DFT results

We ran N12 on CaLa2Ni2 [No. 65] and found that its density of states within about 0.2 eV of the Fermi level is 1.058 states/eV per atom.
We ran r2SCAN+rVV10+SOC on Pt10CdSbSi2 [No. 139] and found that its formation energy is -0.44 eV per atom.
When Au4InSnSb2 [Fmmm] is calculated with HSE06 hybrid DFT, the calculated band gap is 0.00 eV.
When an Ir_{La}^× center in LaIrCoP2 [No. 119] (25-atom supercell, referenced to the pure elements) is calculated with HSE06 hybrid DFT (remark: doubtful: it includes the strain energy of another functional's geometry), the formation energy is 4.21 eV.
We ran HSE06 hybrid DFT on La6Pd13Zn4 [No. 229] and found that its density of states within about 0.4 eV of the Fermi level is 0.323 states/eV per atom.
When CaIrFeGe2 [I-4m2] is calculated with HSE06 hybrid DFT, the net magnetic moment is 0.42 μB per atom.
We ran r2SCAN meta-GGA on ordered Mg0.4Cd0.6S0.2Te0.8 [No. 160] and found that its mean electron effective mass is 0.15 electron masses.
When a Ca_{La}^× center (site 1 of 2) in CaLa4Ag5 [No. 123] (40-atom supercell) is calculated with HSE06 hybrid DFT, the density of states within about 0.4 eV of the Fermi level is 0.687 states/eV per atom.
When an As_{P} center in zirconium pyrophosphate (ZrP2O7) [No. 58] (on 1 of 8 sublattice sites) is calculated with DFT (PBEsol) (remark: doubtful: two programs disagree under PBEsol), the substitution energy is 3.98 eV.
We ran DFT (PBEsol) on a Ti_{Ta} center in M'-gadolinium tantalate (doped with 25% titanium) and found that its net spin moment of the cell is 27 μB and its largest spin moment on one atom is 6.848 μB.
We ran HSE06 hybrid DFT on a neutral S vacancy (site 5 of 5) in Cd6HgS5Se2 [R3m] (42-atom cell, from the pure elements) and found that its formation energy is 3.06 eV.
When the (11-20) surface of SrMgIrO6 [P312] (7.8 Å film) is calculated with r2SCAN meta-GGA, the mean distance to the nearest neighbour is 1.861 Å, the distance between the film's outermost nuclei is 8.008 Å and the shortest distance between two atoms is 1.473 Å.
When Sb substituting for Sn (site 1 of 2) in CsRbMgSn [Amm2] (1 in 8) is calculated with HSE06 hybrid DFT (remark: doubtful), the net spin moment of the cell is 1 μB.
When the (101) surface of HfTa4Si3 [I4/mcm] (11.3 Å film) is calculated with DFT (PBEsol), the density of states within about 0.2 eV of the Fermi level is 0.673 states/eV per atom.
We ran PBEsol+D3(BJ) on the (11-20) surface of Zn4SSe3 [P3m1] (9.8 Å film) (remark: doubtful: it includes the strain energy of another functional's geometry) and found that its surface energy is 0.68 J/m².
When an O_{B} center in ditungsten boride (W2B) [No. 140] (doped with 25% oxygen) is calculated with DFT (PBEsol), the density of states within about 0.4 eV of the Fermi level is 0.517 states/eV per atom.
We ran optB86b-vdW on a Ge_{C} center (next to 6 V) in NbVC [No. 156] (on 1 of 12 sublattice sites) (remark: doubtful: it includes the strain energy of another functional's geometry) and found that its substitution energy is 3.53 eV.
We ran HSE06 hybrid DFT on a V_{Sc}^× center in YSc4 [No. 12] (30-atom host supercell, Y-rich regime) (remark: doubtful: it includes the strain energy of another functional's geometry) and found that its formation energy is 1.47 eV.
When a Mn_{Hg} center in beta-mercury sulfide [No. 216] (on 1 of 16 sublattice sites) is calculated with HSE06 hybrid DFT (remark: doubtful: it includes the strain energy of another functional's geometry), the substitution energy is -1.83 eV.
When the (10-10) facet of UIrSn [No. 189] (12.6 Å thick) is calculated with r2SCAN meta-GGA (remark: doubtful: it includes the strain energy of another functional's geometry), the surface energy is 1.60 J/m².
We ran OFR2 on a Nb_{Mo} center in WMoSn [No. 139] (on 1 of 10 sublattice sites) and found that its density of states within about 0.4 eV of the Fermi level is 0.409 states/eV per atom.
When Pt substituting for Cu in 3R β-CuCNS [R3m] (1 in 8) is calculated with HSE06 hybrid DFT (remark: doubtful: the run may have ended in a false, metastable or unconverged electronic or spin state), the calculated widest gap near the Fermi level is 2.687 eV. Measurements on undoped CuCNS (beta, hexagonal (rhombohedral), R3m) find a band gap of 3.6 eV (powder, UV-visible absorption).
When Cd substituting for Ga (site 1 of 2) in BaGa4O7 [Pmn21] (1 in 16) is calculated with AM05 (remark: doubtful: it includes the strain energy of another functional's geometry), the substitution energy is 4.50 eV.
When Fe8CoPt5Ni2 [No. 1] (two solute atoms near each other) is calculated with EAM (force field), the interaction energy of the pair (negative for attraction) is -0.031 eV.
We ran HSE06 hybrid DFT on SnGe11Si4 [P1] and found that its calculated widest gap near the Fermi level is 0.608 eV and its calculated gap between filled and empty levels is 0.608 eV.
When a Cs_{Rb} center in RbNa2Au3Bi2 [No. 166] (on 1 of 4 sublattice sites) is calculated with vdW-DF (remark: doubtful: it includes the strain energy of another functional's geometry), the substitution energy is -0.08 eV.
When Ba2InGaO5 [Cm] is calculated with SCAN, the mean electron effective mass is 0.34 electron masses.
We ran rVV10 on P substituting for S (site 2 of 2) in Zr3S2Se4 [P3m1] (12.5% P) and found that its calculated gap between filled and empty levels is 0.000 eV.
When Mg substituting for Sn in Ta3Sn [Pm-3n] (1 in 8) is calculated with r2SCAN meta-GGA, the density of states within about 0.4 eV of the Fermi level is 1.001 states/eV per atom.
When the (11-20) facet of SrRuFeO6 [No. 149] (5.0 Å thick) is calculated with PET-OMat-S (machine-learned potential), the surface energy is 0.37 J/m².
We ran r2SCAN meta-GGA on the (10-10) facet of NaICl2 [No. 194] (11.4 Å thick) and found that its calculated band gap is 1.57 eV.
We ran rev-vdW-DF2 on a Bi_{Hf} center (site 2 of 2) in BaHf3N4 [No. 194] (on 1 of 18 sublattice sites) (remark: doubtful: it includes the strain energy of another functional's geometry) and found that its substitution energy is 6.30 eV.